compound & symmetry & system & measured & functional & remark & result \\
\hline
Ta$_{6}$Ga$_{2}$Ge$_{9}$As & C2 & (001) surface plane & - & DFT-r2SCAN & - & surface energy per unit area 1.36 J/m² \\
barium diselenide & P6$_{3}$/mmc & (0001) surface plane & - & r2SCAN+rVV10 & the crystal distorts in a learned potential & ionisation potential from a semi-local functional 5.10 eV; CBM depth below vacuum (semi-local functional) 3.33 eV \\
Zn$_{2}$InSbTe$_{2}$ & Imm2 & (010) surface plane & - & r2SCAN+rVV10 & - & surface energy per unit area 0.41 J/m² \\
Na4Ag2FeCl8 & I4/mmm & - & - & DFT-HSE06 & - & calculated direct gap E$_{g}$^dir 3.15 eV \\
Ba$_{3}$Ga$_{3}$Ge$_{2}$NbO$_{14}$ & P321 & - & - & DFT-r2SCAN & - & mass per unit volume 5.32 g cm⁻³; energy above the convex hull of competing phases -12 meV per atom; cohesive energy of the solid 5.53 eV/atom \\
ScPtP & P$\bar{6}$2m & (10$\bar{1}$1) surface plane, sites: 1 & - & RPA, on RPBE's structures & - & RPA adsorption energy of H -0.80 eV \\
Mg$_{63}$Zn$_{8}$SnN$_{48}$ & P1 & - & - & DFT-r2SCAN & - & volume per atom 12.5 Å³ per atom \\
ScNbN$_{2}$ & P6$_{3}$/mmc & (10$\bar{1}$0) surface plane & - & DFT-PBEsol & - & vacuum work function 3.25 eV \\
thortveitite-type indium germanate & - & compare: structure & - & BEEF-vdW against the same structure relaxed again & - & E − E$_{ref}$ in BEEF-vdW (ref: lower-energy structure in the trial report) -32 meV per atom \\
cation-ordered orthorhombic zinc titanium nitride & - & - & - & r2SCAN+U, scaled to measurement & - & Mn²⁺ emission energy (r2SCAN+U) 2.22 eV \\
Be$_{2}$GeTe$_{4}$ & I$\bar{4}$2m & - & - & DFT-HSE06 & - & calculated energy band gap 0.55 eV \\
KNaSi$_{2}$O$_{5}$ & P$\bar{1}$ & - & - & DFT-HSE06 & - & calculated energy band gap 6.18 eV \\
Li2WO4 & R-3 & - & - & DFT-r2SCAN & - & mass per unit volume 4.60 g cm⁻³; energy above the convex hull of competing phases -33 meV per atom; cohesive energy of the solid 5.63 eV/atom \\
AgBiS2 & Fd-3m & - & AgBiS2 (P-3m1): volume 22.79 Å³/atom (diffraction) & r2SCAN+rVV10 & - & volume per atom 22.0 Å³ per atom \\
KHC$_{2}$O & P$\bar{1}$ & - & - & r2SCAN+rVV10 & - & bulk modulus B 41 GPa \\
Pb7Al16CrSe16S16 & P2 & - & - & HSEsol & the magnetic order is undecided & largest site-resolved magnetic moment 3.54 μB; magnetic polarization J 0.03 T \\
YNbRu2 & Fm-3m & (210) surface & - & DFT-r2SCAN & - & surface energy per unit area 2.06 J/m² \\
Zr$_{15}$WO$_{9}$N$_{16}$ & R3 & V$_{N}^{0}$ defect & - & DFT-PBEsol & - & net magnetic moment of the vacancy supercell relative to the pristine supercell 0.00 μB \\
zinc perrhenate & P$\bar{3}$m1 & - & - & DFT-r2SCAN & - & volume per atom 16.3 Å³ per atom \\
titanium diphosphide & I4/mcm & slab: large & - & DFT-r2SCAN & - & COOH adsorption energy using the regularized-restored SCAN (r²SCAN) functional -1.21 eV \\
HfTi4N4 & I4/m & dilute Cu solute & - & DFT-r2SCAN & - & solution enthalpy ΔH$_{sol}$ of copper 2.27 eV; solution enthalpy ΔH$_{sol}$ of Cu at the solid solubility limit 2.35 eV; change in crystal volume on incorporating a single copper impurity -3.7 Å³; heat of solution at saturation minus that from the element 0.09 eV \\
MnGa & Pnma & - & - & DFT-r2SCAN & - & net spin moment 0.00 Bohr magnetons per atom \\
YNi$_{6}$Pt$_{24}$Pb & P4/mmm & - & - & DFT-r2SCAN & - & formation energy from the elements -0.19 eV/atom \\
Y$_{23}$Ir$_{20}$ & P$\bar{1}$ & - & - & DFT-r2SCAN & - & bulk modulus B 122 GPa \\